Calculated properties

| Crystal | Symmetry | Case | Theory | Remark | Result | expt. |
|---|---|---|---|---|---|---|
| GaIn4P4Sb | Imm2, #44 | (100) surface plane, 6.3 Å thin film | PBEsol | doubtful | work function 4.60 eV | - |
| TlSbSe2 | P1 | S substituting for Se (site 1 of 8), 1 in 16 | HSE06 | doubtful: it includes the strain energy of another functional's geometry | substitution energy 0.01 eV | - |
| InPd2Zr3 | P4/mmm, #123 | Ag atom occupying an In lattice site (Ag_In), 1 out of 4 | HSE06 | - | density of states within about 0.4 eV of the Fermi level 0.773 states/eV per atom | - |
| Au7Ca | Fm-3m, #225 | neutral Au self-interstitial (Au_i), 32-atom host supercell, Ca-rich regime | optB88-vdW | doubtful: it includes the strain energy of another functional's geometry | formation energy 3.48 eV | - |
| HfZrCu3 | Cmcm | - | HSE06 | doubtful: it includes the strain energy of another functional's geometry | formation energy -0.06 eV per atom | - |
| Al2ZnCu3 | Imma, #74 | neutral Cu-site vacancy (V_Cu) (14-fold site), 24-atom supercell, elemental reference states | r2SCAN | - | formation energy 0.27 eV | - |
| ilmenite-type zinc metatitanate | - | - | PBEsol | - | lattice constant a 5.068 Å; lattice constant c 13.84 Å | a = 5.08, c = 13.933 Å (ilmenite) |
| In2Mg5Sr | Immm, #71 | (010) surface plane, 13.0 Å thin film | TM | - | density of states within about 0.2 eV of the Fermi level 0.502 states/eV per atom | - |
| CoAg2Al2 | R3m | Pt substituting for Co, 1 in 7 | PBEsol | - | density of states within about 0.4 eV of the Fermi level 0.591 states/eV per atom; spin polarisation near the Fermi level -27.57 %; net spin moment of the cell 5.799 μB; largest spin moment on one atom 1.020 μB | - |
| Ta7Mo | C2/m | Nb substituting for Ta (next to 8 Ta), 1 in 28 | LDA | - | density of states within about 0.4 eV of the Fermi level 1.191 states/eV per atom | - |
| Sn3Lu5O | Fmmm, #69 | neutral O-site vacancy (V_O), 36-atom supercell | r2SCAN | - | density of states within about 0.4 eV of the Fermi level 0.556 states/eV per atom | - |
| ferruccite (NaBF4) | Cmcm | - | r2SCAN | - | lattice constant a 6.733 Å; lattice constant b 6.054 Å; lattice constant c 6.726 Å; density 2.660 g/cm³; mean distance to the nearest neighbour 1.549 Å; shortest distance between two atoms 1.405 Å | a = 6.842, b = 6.272, c = 6.795 Å (293 K, synchrotron powder XRD, on the paper's own axes), density = 2.47 g/cm³ (293.15 K) |
| Ni4MnCa2As3 | P-4m2, #115 | neutral Ni-site vacancy (V_Ni) (site 2 of 3), 30-atom supercell | r2SCAN | not the ground state | density of states within about 0.4 eV of the Fermi level 0.573 states/eV per atom; spin polarisation near the Fermi level 2.31 %; net spin moment of the cell 12.21 μB; largest spin moment on one atom 3.890 μB | - |
| V2W2S5Te3 | P3m1, #156 | - | HSE06 | - | density of states within about 0.4 eV of the Fermi level 0.171 states/eV per atom; spin polarisation near the Fermi level 19.92 %; largest spin moment on one atom 1.293 μB | - |
| Pd4Co2Fe2As3P | Fmm2, #42 | - | MACE-MPA-0 (machine-learned potential) | - | transverse speed of sound in a polycrystal 2.184 km/s; elastic Debye temperature 307.3 K | - |
| La3Ir2PtSn3 | P-62m | - | PET-OMAD-S (machine-learned potential) | - | formation energy -0.92 eV per atom | - |
| tantalum carbosulfide | - | neutral S-site vacancy (V_S) in a sheet, 35-atom supercell | PBEsol | - | density of states within about 0.4 eV of the Fermi level 0.265 states/eV per atom | - |
| SrRh2Sn2 | P4/nmm | (100) surface, 9.0 Å film | optB88-vdW | doubtful: it includes the strain energy of another functional's geometry | surface energy 0.92 J/m² | - |
| Cu7Ag | P2/m, #10 | - | r2SCAN | - | volume 12.2 Å³ per atom | - |
| gallium(III) arsenide | P42/mnm, #136 | (100) surface plane, 6.9 Å thin film | HSE06 | - | calculated band gap 1.48 eV | bulk GaAs (F-43m): band gap = 1.4 eV (300 K) |
| ReMnCaO8 | Cm, #8 | - | rVV10 | - | volume 15.2 Å³ per atom | - |
| Cu2CaSb2O4Se2 | P-1, #2 | - | rVV10 | - | density of states within about 0.4 eV of the Fermi level 0.436 states/eV per atom | - |
| RhIr3Sr2 | R-3m, #166 | Na atom occupying a Sr lattice site (Na_Sr), 1 out of 8 | PBEsol+U | - | density of states within about 0.4 eV of the Fermi level 1.032 states/eV per atom | - |
| cobalt monoboride | Pnma, #62 | (110) surface plane, 5.2 Å thin film | PET-OMat-S (machine-learned potential) | - | surface energy 2.62 J/m² | - |
| Sr4Pd4Au4As4BiSb3 | I4mm, #107 | - | r2SCAN | - | density 8.720 g/cm³; mean distance to the nearest neighbour 2.815 Å; lattice constant a 6.649 Å; lattice constant c 21.00 Å; mean distance from Sb to its 5 nearest neighbours 2.673 Å; mean distance from Bi to its 5 nearest neighbours 2.815 Å | - |
| AlPtLaSi2 | I4mm, #107 | (100) surface plane, 13.0 Å thin film | r2SCAN | - | work function 3.92 eV | - |
| NbTa2P3 | - | thin (10-10)-oriented layer, ~10 Å slab cut parallel to {11-20} of the hexagonal parent structure, with Mo occupying the outermost Ta sites | HSE06 | - | work function 4.24 eV | - |
| InTi4GeC2 | P-6m2, #187 | (11-20) surface plane, 7.7 Å thin film | HISS | - | density of states within about 0.2 eV of the Fermi level 0.312 states/eV per atom | - |
| GaAuSc | P63/mmc, #194 | (11-20) surface plane, 4.4 Å thin film | r2SCAN | - | density of states within about 0.2 eV of the Fermi level 0.796 states/eV per atom | - |
| NiPt6Mn2 | Fmmm, #69 | - | r2SCAN | not the ground state | density of states within about 0.2 eV of the Fermi level 0.711 states/eV per atom; spin polarisation near the Fermi level 8.46 %; largest spin moment on one atom 3.987 μB | - |
| MgO | Fm-3m | Ca substituting for Mg, 1 in 27 | LDA (VWN) | - | calculated widest gap near the Fermi level 4.631 eV; calculated gap between filled and empty levels 4.631 eV | undoped MgO (magnesia, Fm-3m): band gap = 7.8 eV |
| In3HgZn2P3S3 | Cm, #8 | - | PBEsol | - | volume 23.4 Å³ per atom | - |